Simulation summary

| Crystal | Space group | System | Theory | Calculated smallest valence-to-conduction band gap at the same k-point [eV] | experiment |
|---|---|---|---|---|---|
| wurtzite aluminum phosphide(10-10) surface | - | 16.7 Å film | PBE0@PBE | 3.350 | bulk AlP (zincblende, F-43m): smallest direct gap 3.62 eV (300 K, excitonic gap, photoluminescence) |
| Sn2Sb2SeTe4(010) surface | #8 | 12.2 Å film | hybrid DFT (HSE06) | 0.577 | - |
| BiSbS3 | #12 | - | PBEsol+D3 | 0.215 | - |
| antifluorite potassium sulphide(111) surface | - | 4.2 Å film | HSE06@PBE | 2.895 | - |
| γ-copper iodide(110) surface | - | 19.0 Å film | DFT-PBEsol | 1.421 | bulk CuI (sphalerite, F-43m): band gap 2.95 eV (298 K, direct) |
| 2H-silicon carbide(11-20) surface | - | 10.8 Å film, hydrogen-capped | HSEsol | 3.645 | bulk SiC (3C, F-43m): smallest direct gap 6.0 eV (298 K) |
| CdI2-type tin diselenide | - | two-dimensional structure, 4 layers | PBEsol+D3(BJ) | 0.921 | bulk SnSe2 (CdI2 type, P-3m1): smallest direct gap 1.97 eV (single crystal, 77 K, allowed direct transitions, optical absorption edge) |
| ordered Cd0.5Zn0.5S(11-20) surface | #160 | 4.0 Å film | HSE03 | 3.208 | - |
| ordered LiCl0.5I0.5 | #166 | - | RPBE | 3.551 | - |
| Pb6S5Se | P-3m1 | (10-10) surface, 7.4 Å film | HSE06@PBE | 1.616 | - |
| boron nitride | #187 | two-dimensional structure, 5 layers | DFT-PBE | 4.448 | BN (hexagonal (h-BN), P63/mmc): smallest direct gap 6.45 eV (film, doped, 300 K, photocurrent excitation spectroscopy) |
| wurtzite ZnTe | P63mc | - | HSE06@PBE | 2.233 | ZnTe (P63mc): band gap 2.3 eV (nanostructure, micro-photoluminescence of single nanowires at room temperature) |
| ordered Mg0.5Hg0.5Se0.5Te0.5(11-20) surface | #160 | 4.4 Å film | DFT-PBEsol | 1.845 | - |
| BaSeS3(100) surface | #11 | 16.3 Å film | HSE06@PBE | 2.072 | - |
| AlBNP(11-20) surface | #156 | 6.3 Å film | HSE06@PBE | 2.772 | - |
| SnCd2F6(100) surface | #139 | 7.9 Å film | DFT-PBE | 1.995 | - |